Crystal & Symmetry & System & lab value & Functional & Cell volume per atom [Å^3/atom] \\
\hline
AuK3I2 & No. 139 & - & - & rev-vdW-DF2 & 42 \\
ordered Si0.75Ge0.25S2 & No. 121 & - & - & rVV10 & 22 \\
BaAl2Ga2 & I4/mmm & - & - & rev-vdW-DF2 & 23 \\
GaCuBaGe2 & No. 119 & - & - & PBEsol & 20 \\
tiemannite (HgSe) & - & - & volume 28.15 Å³/atom (diffraction) & PET-OMat-S (machine-learned potential) & 31 \\
Mg2C3 & No. 12 & +1.2% axial strain in the [001] direction & - & r2SCAN+D4 & 11 \\
Zn2CdAl2Se6 & P1 & - & - & LDA & 24 \\
ordered Ba0.25Ca0.75Si2 & No. 155 & - & - & HSE06 & 22 \\
Rh7Ti & No. 225 & - & - & GFN1-xTB (tight binding) & 14 \\
Y3SnC & Pm-3m & - & - & PET-OMAD-S (machine-learned potential) & 23 \\
Rh2Ti & No. 10 & - & - & HSE06 & 14 \\
Al3Ga2InP6 & No. 156 & - & - & GFN1-xTB (tight binding) & 22 \\